Crystal  Space group  Method  Remark  Calculated E_g [eV]  experiment
CdMgP2S6  #5  DD-r²SCANH with spin-orbit coupling  -  4.17  -
V2SnBr6  #2  r²SCAN+rVV10  -  1.55  -
TcIn14MgO24  #1  r²SCAN  -  1.02  -
ErTbBr3  #55  HSE06  4f levels left out  1.29  -
BeCdSe2  #33  r²SCAN+rVV10  -  2.38  -
AlSr2PN4  #82  HSE06  -  4.63  -
α-silicon nitride  -  HSE06  -  6.14  optical gap = 5.6 eV (powder, diffuse reflectance edge)
Os4ThSb12  #204  HSE06  -  0.77  -
Ta9BiAg8Li2Cs20Te40  #22  HSE06  -  1.03  -
Ga2TiO5  Cmcm  r²SCANh  -  4.35  -
TaSbO4F2  #145  HSE06  -  5.06  -
Bi2CaO6  #162  HSEsol  -  2.89  -